Calculated properties

PBEsol predicts that Ge3Si2C in I-4m2 (at 10 GPa) has a density of states within about 0.2 eV of the Fermi energy of 0.054 states/eV per atom. PBEsol+D3(BJ) predicts that orthorhombic Li3Na3TePo2 in Imm2, no. 44 (ε_[001] = +2.25%, uniaxial) has a strain energy per atom of 1.227 meV per atom and a tension-positive uniaxial stress of 0.633 GPa. PBEsol+D3 gives monoclinic SnIn2Al2O8 in C2/m, no. 12 a conduction-band effective mass of 0.29 m0. LDA predicts that orthorhombic AlCrS3 in Cmc21, no. 36 (using the CrAlSe3 cell parameters) has a computed band gap of 0.70 eV. In experiments on FeB (Pnma), the volume is 8.23 Å³/atom (300 K, diffraction). LDA predicts that hexagonal FeB in P-6m2, no. 187 has an average volume per atom of 7.7 Å³ per atom. PBEsol gives hexagonal Na2Cs4PAs in P-6m2, no. 187 an elastic tensor component C13 of 9.06 GPa, an elastic tensor component C33 of 8.12 GPa, an elastic tensor component C44 of 10.42 GPa, a Poisson's ratio (Voigt–Reuss–Hill average) of 0.243, a longitudinal wave speed c_L in a polycrystal of 2.296 km s⁻¹ and a transverse sound velocity v_t of the polycrystalline aggregate of 1.338 km s⁻¹. r2SCAN+D3(BJ) predicts that Al2Se2S in Cm (on the lattice of Ga2Se2S) (remark: without LO-TO splitting) has a highest phonon wavenumber at q = 0 (without LO–TO splitting) of 454 cm⁻¹. PET-MAD-S 1.6 (machine-learned potential) gives tetragonal CuFr5O2Te in P4/mmm, no. 123 (-3% (110) biaxial strain) a lowest Γ-point phonon frequency excluding acoustic modes (imaginary reported as negative) of 18.68 cm⁻¹. SCAN gives W3Mo3Al2 in R32 an average volume per atom of 15.0 Å³ per atom. HSE06 gives chalcopyrite SnZnP2 (ε_[001] = -0.8%, uniaxial) (remark: without LO-TO splitting) a highest phonon wavenumber at q = 0 (without LO–TO splitting) of 362 cm⁻¹. optPBE-vdW predicts that rhombohedral ZnMgSe2 in R3m, no. 160 (+3% (0001) biaxial strain) has a strain energy per atom of 12.81 meV per atom and an average in-plane stress (tensile positive) of 2.634 GPa. HSE06 predicts that hexagonal Nb4Se3S in P-6m2, no. 187 has a computed band gap of 0.00 eV. As measured, Li2O (Fm-3m) has a volume of 8.18 Å³/atom (diffraction). r2SCAN-L gives cubic Li2O in Fm-3m, no. 225 an average volume per atom of 7.9 Å³ per atom. HSE06 predicts that tetragonal Ni2ZrP2 in I4/mmm, no. 139 has a ΔE_f of -0.98 eV/atom. r2SCAN-L gives Ni2AuIn in P4/mmm (remark: doubtful) a Fermi-surface average of v_F of 3.704 10⁵ m/s. BEEF-vdW gives TiAg3 in I4/mmm an average volume per atom of 18.0 Å³ per atom. EAM (force field) predicts that L12 Pd3Au (remark: without LO-TO splitting) has a highest phonon wavenumber at q = 0 (without LO–TO splitting) of 190 cm⁻¹. PBE0 predicts that rhombohedral Al3GaInN5 in R3m, no. 160 has a computed minimum vertical band gap of 2.973 eV. r2SCAN predicts that TaO in Fm-3m has a ΔE_f of -0.96 eV/atom. LDA predicts that monoclinic Ta2ScLaO8 in C2, no. 5 (remark: doubtful) has a directionally averaged hole effective mass (harmonic mean) of 2.433 m0. r2SCAN gives triclinic GaAlZn2Ag2S6 in P1, no. 1 a ΔE_f of -0.84 eV/atom. PET-OMat-S (machine-learned potential) predicts that tetragonal NiPdNbTa in P4mm, no. 99 has a modulus of rigidity (Hill average) of 53.04 GPa, a Young's modulus (Voigt–Reuss–Hill average) of 145.4 GPa, an elastic tensor component C11 of 223.4 GPa, an elastic tensor component C12 of 199.1 GPa, an elastic tensor component C13 of 148.8 GPa and an elastic tensor component C33 of 253.9 GPa. r2SCAN gives orthorhombic ScGe2TaO6 in Amm2, no. 38 a computed minimum vertical band gap of 3.552 eV. PBEsol+D3(BJ) gives rhombohedral SnCdAsSb in R3m, no. 160 a ΔE_f of 0.04 eV/atom.